Simulation summary

* LiNa2SbO4 (P-6m2, #187), biaxial ε∥ = -0.5%, (0001) plane: MACE-MPA-0 (machine-learned potential) E(ε) − E(0) 0.360 meV per atom, half-trace of the in-plane stress tensor (compression negative) -0.872 GPa
* Co3NiC2 (Pm), +1.2% biaxial strain in the (001) plane: RPBE density of states within about 0.2 eV of the Fermi energy 0.704 states/eV per atom, E(ε) − E(0) 2.438 meV per atom, half-trace of the in-plane stress tensor (compression negative) 3.438 GPa
* TiMgO3 (P4mm, #99): PBEsol+U electron effective mass m* 0.49 m_0
* HfS2 (P63mc, #186): PBE+D3(BJ) orientationally averaged effective hole mass (harmonic average) 0.743 m_0
* Mo2Ta2HfC5 (C2/m, #12), sheared by +4.5% between the [100] and [010] axes: MACE-MPA-0 (machine-learned potential) E(ε) − E(0) 16.55 meV per atom, shear stress component 10.45 GPa
* AgK5S3 (P-62m, #189): PBEsol E_f -0.83 eV atom⁻¹
* wurtzite InP: HSE06@PBE theoretical smallest direct gap 1.421 eV [measured: InP (P63mc): band gap 1.42 eV (nanostructure, 300 K, photoluminescence)]
* Al3NiCo (R3m, #160): PET-OMat-S (machine-learned potential) polycrystalline shear modulus in the Voigt-Reuss-Hill approximation 51.62 GPa, isotropic Young's modulus in the Voigt–Reuss–Hill (VRH) scheme 133.7 GPa, elastic tensor component C11 165.3 GPa, elastic tensor component C12 87.15 GPa, elastic tensor component C13 70.63 GPa, elastic tensor component C33 192.2 GPa
* InCuO2 (P3m1, #156): PBE mass density 6.058 g/cm³, avg. NN distance rNN 2.089 angstrom, cell parameter a 3.482 angstrom, unit cell dimension c 5.491 angstrom, mean distance between the indium site and the 4 closest atoms 2.144 angstrom
* Sn8Ni3Co (P4/mmm, #123): LDA E_f -0.23 eV atom⁻¹
* GaZn2Ni20B6 (Fm-3m, #225): PBE E_f -0.29 eV atom⁻¹
* CuAl (P4/nmm, #129), keeping the NiCu lattice: PBEsol theoretical bandgap 0.00 eV [measured: unstrained CuAl (body-centered orthorhombic): band gap 0 eV (metallic, no gap)]
* marcasite-type CoAs2: r²SCAN density of states within about 0.2 eV of the Fermi energy 0.294 states/eV per atom
* RhNiAl2 (P4/mmm): PBE density of states within about 0.2 eV of the Fermi energy 0.438 states/eV per atom, average band velocity magnitude at EF 4.500 10⁵ m/s, polycrystalline shear modulus in the Voigt-Reuss-Hill approximation 78.03 GPa, isotropic Young's modulus in the Voigt–Reuss–Hill (VRH) scheme 203.9 GPa, elastic tensor component C11 244.0 GPa, elastic tensor component C12 135.4 GPa
* NiCoLi2O4 (Imma, #74), initial structure: Imma, form 1: PBEsol density of states within about 0.4 eV of the Fermi energy 0.300 states/eV per atom, spin polarization around the Fermi energy 66.47 %, max. atomic spin moment ms 0.794 Bohr magnetons
* wurtzite GaAs: HSE06@PBE theoretical smallest direct gap 1.119 eV [measured: GaAs (F-43m): band gap 1.43 eV (bulk)]
* YSc4InN6 (Amm2), +2.4% biaxial strain in the (001) plane, other dimensions held: MACE-MPA-0 (machine-learned potential) E(ε) − E(0) 15.47 meV per atom, half-trace of the in-plane stress tensor (compression negative) 6.794 GPa
* PdIrSr2O6 (I4/m, #87), keeping the Sr2IrNiO6 lattice: LDA density of states within about 0.2 eV of the Fermi energy 0.958 states/eV per atom, max. atomic spin moment ms 0.001 Bohr magnetons
* W2Ta2CN (P2/m, #10): PBEsol average volume per atom 12.8 Å³ per atom
* half-Heusler MnIrSb (F-43m, #216), biaxial ε∥ = +1.5%, (111) plane: PBEsol density of states within about 0.2 eV of the Fermi energy 0.465 states/eV per atom, average band velocity magnitude at EF 4.120 10⁵ m/s, spin polarization around the Fermi energy 56.00 %, max. atomic spin moment ms 3.240 Bohr magnetons, E(ε) − E(0) 5.619 meV per atom, half-trace of the in-plane stress tensor (compression negative) 3.193 GPa
* BaCrSb2 (I4/mmm): r²SCAN (remark: doubtful: it includes the strain energy of another functional's geometry) E_f -0.62 eV atom⁻¹
* La2Ti2O7 (Cmc21), +1% biaxial strain in the (001) plane: r²SCAN (remark: doubtful) orientationally averaged effective hole mass (harmonic average) 3.764 m_0
* gray Se: LAK frequency of the lowest Γ-point optical mode (negative values denote imaginary frequencies) 86.95 cm⁻¹
* W2MoTa (F-43m, #216): SevenNet-0 (machine-learned potential) (remark: without LO-TO splitting) ω_max(Γ) 133 cm⁻¹
* AlCo2F9 (C2, #5): r²SCAN net magnetization 0.00 μ_B/atom
* MgSnO2, two-dimensional (2D) nanosheet: PBE0@PBE theoretical bandgap 3.70 eV
* Ti2ZrPb3O9 (Cmmm, #65), at 8 gigapascals: r²SCAN orientationally averaged effective hole mass (harmonic average) 0.472 m_0
* ZrSi5Ge6 (C2): PBEsol E_f 0.17 eV atom⁻¹
* AgCu4NiSn2 (Amm2): PBEsol average volume per atom 14.3 Å³ per atom
* ZrSSe (P3m1, #156), uniaxially strained by -2.4% along [11-20]: PET-OMAD-S+D3(BJ) (machine-learned potential) E(ε) − E(0) 4.413 meV per atom, stress along the uniaxial loading direction (positive for tension) -2.680 GPa
* Li4AsH (I41/a, #88), uniaxially strained by -1.5% along [001]: PW91 orientationally averaged effective hole mass (harmonic average) 1.042 m_0
* BiSnCu2 (P-6m2, #187): PET-OMat-S (machine-learned potential) frequency of the lowest Γ-point optical mode (negative values denote imaginary frequencies) 80.20 cm⁻¹